formula	symmetry	system	method	remark	result	experiment
HfTiN2S	I4mm	-	SCAN+rVV10	-	atomic volume 18.0 A^3/atom	-
ScOBr	P4/nmm	-	r2SCAN	doubtful: two programs disagree under PBEsol	lattice parameter c 8.636 Å	-
Na$_{2}$HfBr$_{2}$I$_{4}$	No. 12	-	PET-OMat-S (machine-learned potential)	without LO-TO splitting	highest Γ-point phonon frequency 186 1/cm	-
Zr$_{2}$N$_{2}$O	No. 139	-	LDA (VWN)	doubtful	m$_{e}$* 0.33 m_0	-
Cd$_{4}$SnS$_{5}$	No. 139	-	r2SCAN	-	N(E) within ~0.2 eV of E$_{F}$ 0.084 states/eV per atom	-
FeRh$_{2}$In	No. 166	+2% (0001) biaxial strain	HSE06	not the ground state	atomic volume 15.3 A^3/atom	-
BaHgSe$_{2}$	No. 38	uniaxially strained by -1% along [100]	PBEsol	-	energy difference ΔE with respect to the unstrained lattice 0.472 meV/atom; uniaxial stress (+ tensile, − compressive) -0.500 GPa	-
ZrSe$_{2}$I$_{2}$	No. 12	+2% (001) biaxial strain	HSE06+D3(BJ)	-	atomic volume 31.1 A^3/atom	-
BaYCuS$_{3}$	No. 63	under +2.25% shear between [001] and [010]	HSE06	-	computed minimum direct band gap 2.402 eV; energy difference ΔE with respect to the unstrained lattice 0.344 meV/atom; shear stress 0.219 GPa	-
wurtzite ZnTe	P63mc	+1% biaxial strain in the (11-20) plane	HSE06	-	atomic volume 29.4 A^3/atom	unstrained ZnTe (P63mc): volume = 27.59 Å³/atom (diffraction)
Rb$_{2}$PdF$_{5}$	No. 123	+2.4% (100) biaxial strain	HSE06	-	atomic volume 20.9 A^3/atom	-
Ti$_{3}$GeO$_{8}$	No. 115	-	HISS+SOC	-	computed minimum direct band gap 4.735 eV	-
In$_{4}$NP$_{2}$As	No. 8	-	r2SCAN	-	mass density 5.407 g/cc; average nearest-neighbor distance ⟨d$_{NN}$⟩ 2.376 Å; unit cell dimension a 13.41 Å; b-axis length 4.048 Å; lattice parameter c 7.025 Å; angle between the a and c axes of the conventional cell 100.6 deg	-
molybdenum(VI) oxide-II	-	+1.5% (001) biaxial strain	HSE06	-	computed energy band gap 3.52 eV	unstrained MoO3 (orthorhombic alpha-MoO3, Pnma): band gap = 3.2 eV
CaPdCuGa2	I-4m2	-	r²SCAN-L	-	computed energy band gap 0.00 eV	-
Cd4SSe2Te	Cm	-	PBEsol	-	atomic volume 28.6 A^3/atom	-